At the PET-OMAD-S (machine-learned potential) level, RuSn$_2$ (P4$_2$/mnm, No. 136) shows a volume of 23.2 Å³ per atom. Experimentally, RuSn2 (I4/mcm) has a volume of 19.37 Å³/atom (diffraction).
According to LDA, ScCu2InO4 (C2/m) (-3% biaxial strain in the (010) plane) has a theoretical smallest direct gap of 1.340 eV.